First-principles data

When SiTe₂ (P-3m1) (at the lattice parameters of VTe₂) is calculated with vdW-DF-C09 (remark: without LO-TO splitting), the highest zone-center phonon frequency is 282 cm-1. We ran PET-OMat-S (machine-learned potential) on MoHfN₂ (P-6m2) (remark: without LO-TO splitting) and found that its highest zone-center phonon frequency is 578 cm-1. We ran rigid-ion Morse (force field) on ZrSc₂SrO₆ (I-42m) (remark: without LO-TO splitting) and found that its highest zone-center phonon frequency is 889 cm-1. We ran DFT (LDA) on CdI2-type PtSe₂ (remark: without LO-TO splitting) and found that its highest zone-center phonon frequency is 220 cm-1. We ran PBE+D3(BJ) on Cu4NH (P-43m) (+2.4% biaxial strain in the (001) plane) (remark: without LO-TO splitting) and found that its highest zone-center phonon frequency is 1388 cm-1. We ran MACE-MPA-0 (machine-learned potential) on HgZnSe2 (P3m1) (remark: without LO-TO splitting) and found that its highest zone-center phonon frequency is 187 cm-1. We ran PBE+D3(BJ) on CdI2-type HfS₂ (ε_biax = -0.8% in the (0001) plane) (remark: without LO-TO splitting) and found that its highest zone-center phonon frequency is 338 cm-1. Measurements on unstrained HfS2 (1T, P-3m1) find a highest zone-centre phonon of 340.2 cm⁻¹ (300 K, Raman scattering). We ran rVV10 on GeBi₂Se₂Te₂ (R3m) (remark: without LO-TO splitting) and found that its highest zone-center phonon frequency is 178 cm-1. We ran PET-OMat-S (machine-learned potential) on SnNiAuIn (P3m1) (remark: without LO-TO splitting) and found that its highest zone-center phonon frequency is 214 cm-1. We ran SevenNet-l3i5 (machine-learned potential) on monoclinic NbAlO₄ (C2/m) (ε_biax = -3% in the (001) plane) (remark: without LO-TO splitting) and found that its highest zone-center phonon frequency is 925 cm-1. We ran PET-OMat-S (machine-learned potential) on NiRhMnSi (F-43m) (remark: without LO-TO splitting) and found that its highest zone-center phonon frequency is 253 cm-1. When NiPtSi (F-43m) (at p = 5 GPa) is calculated with DFT-PBEsol (remark: without LO-TO splitting), the highest zone-center phonon frequency is 294 cm-1. When SnCu₂MgTe₄ (I-4) is calculated with PET-OMat-S (machine-learned potential) (remark: without LO-TO splitting), the highest zone-center phonon frequency is 245 cm-1. When HfWSi₂O₈ (Pm) is calculated with CHGNet 0.3.0 (machine-learned potential) (remark: without LO-TO splitting), the highest zone-center phonon frequency is 880 cm-1. We ran DFT-PBEsol on ordered Mg₀.₅Zn₀.₅O (R3m) (ε_biax = +1.6% in the (0001) plane) (remark: without LO-TO splitting) and found that its highest zone-center phonon frequency is 531 cm-1. We ran DFT-PBEsol on zinc-blende AlP (F-43m) ([110] axis strained uniaxially by -1.6%) (remark: without LO-TO splitting) and found that its highest zone-center phonon frequency is 441 cm-1. In experiments on unstrained AlP (F-43m), the zone-centre TO phonon is 54.6 meV (300 K). We ran DFT (LDA) on GaB₂N₂P (P3m1) (at p = 5 GPa) (remark: without LO-TO splitting) and found that its highest zone-center phonon frequency is 1129 cm-1. When rutile TiO₂ (P4₂/mnm) is calculated with revPBE (remark: without LO-TO splitting), the highest zone-center phonon frequency is 755 cm-1. As measured, it has a highest zone-centre phonon of 826 cm⁻¹ (rutile, Raman). When Sn₃Hf₂O₁₀ (R-3m) is calculated with SevenNet-l3i5 (machine-learned potential) (remark: without LO-TO splitting), the highest zone-center phonon frequency is 564 cm-1. When FeCoPtNi (Pmmm) is calculated with SevenNet-l3i5 (machine-learned potential) (remark: without LO-TO splitting), the highest zone-center phonon frequency is 256 cm-1. When ZnLi₂O₄ (I4₁/amd) is calculated with MACE-MPA-0 (machine-learned potential) (remark: doubtful; without LO-TO splitting), the highest zone-center phonon frequency is 497 cm-1. When GeSc2Sb2Te7 (P3m1) is calculated with rVV10 (remark: without LO-TO splitting), the highest zone-center phonon frequency is 228 cm-1. We ran DFT-PBEsol on a two-dimensional (2D) nanosheet of SnSSe (strained -1.6% along both in-plane axes) (remark: without LO-TO splitting) and found that its highest zone-center phonon frequency is 337 cm-1. We ran DFT-PBEsol on AlInAsSb (P3m1) ([11-20] axis strained uniaxially by +0.5%) (remark: without LO-TO splitting) and found that its highest zone-center phonon frequency is 293 cm-1.